According to HSE06, orthorhombic HfTe5 (hafnium telluride) (No. 63) has a calculated band gap of 0.0 eV. Experiment gives it a band gap of 0.03 eV (single crystal, Arrhenius fit of resistivity).
According to DD-r²SCANH, orthorhombic K2P3 (potassium phosphide) (No. 69) has a calculated band gap of 1.9 eV.
At the HSE06 level, B2 CsI shows a calculated band gap of 4.7 eV. In experiments on CsI (Pm-3m), the band gap is 6.1 eV (CsCl type).
At the HSE06 level, trigonal Tl2SrO2 (thallium strontium oxide) (No. 164) shows a calculated band gap of 2.5 eV.
At the PBE level, orthorhombic K-Au compound KAu (No. 63) shows a calculated band gap of 0.1 eV.
At the r²SCAN+D4 level, orthorhombic C2N2S (No. 64) shows a calculated band gap of 4.1 eV.
According to r²SCAN+D4, triclinic Se2Br2·H2O (No. 2) has a calculated band gap of 1.6 eV.
At the r²SCAN+rVV10 level, K2TlBiCl6 (Fm-3m) shows a calculated band gap of 2.1 eV.
According to HSE06, rhombohedral BaMg4GeAs2 (No. 166) has a calculated band gap of 0.9 eV.
At the r2SCAN level, SrTiN2 (P4/nmm) shows a calculated band gap of 1.2 eV. When SrTiN2 (P4/nmm) is measured, the band gap is 1.63 eV (polycrystal, optical absorption edge).
According to HSE06, KNaSi8 (P21/c) has a calculated band gap of 0.3 eV.
According to HSE06, monoclinic CsSnVSe4 (cesium tin vanadium selenide) (No. 4) has a calculated band gap of 1.8 eV.
At the an optimally tuned hybrid level, wurtzite BeO (P63mc) shows a calculated band gap of 11.4 eV. Measurements on BeO (P63mc) find a band gap of 10.6 eV.
According to PBE, orthorhombic LaGeSi (No. 63) has a calculated band gap of 0.0 eV.
At the HSE06 level, monoclinic Ba2HgO2I2 (No. 12) shows a calculated band gap of 4.3 eV.
According to evGW0, vacancy-ordered double perovskite Rb2SnBr6 has a calculated band gap of 3.5 eV.
At the HSEsol level, monoclinic LiCuO2 (lithium copper oxide) (No. 12) shows a calculated band gap of 2.4 eV.
According to HSE06, rhombohedral Na5Ag2Cl7 (sodium silver chloride) (No. 166) has a calculated band gap of 3.6 eV.
At the DD-RSH-CAM with spin-orbit coupling level, tetragonal Ag2CdGeS4 (No. 121) shows a calculated band gap of 2.1 eV. Experiment gives Ag2CdGeS4 (orthorhombic, Pna2_1, Pna21) a band gap of 2.32 eV.
According to HSE06, hexagonal MgAuAs (magnesium gold arsenide) (No. 186) has a calculated band gap of 0.0 eV.
According to r²SCAN+rVV10, orthorhombic Sr4FeO5 (strontium iron oxide) (No. 71) has a calculated band gap of 0.8 eV.
According to HSE06, tetragonal AcCuCl4 (actinium copper chloride) (No. 125) has a calculated band gap of 4.4 eV.
According to r2SCAN, ThMoTe2O9 (C2/c) has a calculated band gap of 3.6 eV.
According to GW (G0W0@r²SCAN), tetragonal Li2BaSnS4 (lithium barium tin sulfide) (No. 121) (start: r²SCAN) has a calculated band gap of 4.3 eV. In the lab, it shows a band gap of 3.07 eV (tetragonal).
According to r²SCAN+U, tetragonal NaMnO2 (sodium manganese oxide) (No. 123) has a calculated band gap of 1.1 eV.
According to HSE06, LiAg2I3 (Cmme) has a calculated band gap of 3.0 eV.
According to DD-r²SCANH, AlPO4 (P21) has a calculated band gap of 10.6 eV. As measured, AlPO4 (phase not stated) has an optical gap of 8.1 eV.
At the PBE level, monoclinic ZrO2 (zirconium oxide) (No. 12) shows a calculated band gap of 4.4 eV. Measurements on ZrO2 (phase not stated) find a band gap of 5.8 eV (indirect).
According to HSE06, orthorhombic K2LiVS4 (potassium lithium vanadium sulfide) (No. 70) has a calculated band gap of 2.5 eV.
According to r²SCAN+D4, rhombohedral ScSbTe3 (No. 160) has a calculated band gap of 0.8 eV.
According to HSE06, rhombohedral SeBr2 (No. 148) has a calculated band gap of 2.5 eV.
According to DD-r²SCANH with spin-orbit coupling, monoclinic RbB2F7 (No. 5) has a calculated band gap of 15.4 eV.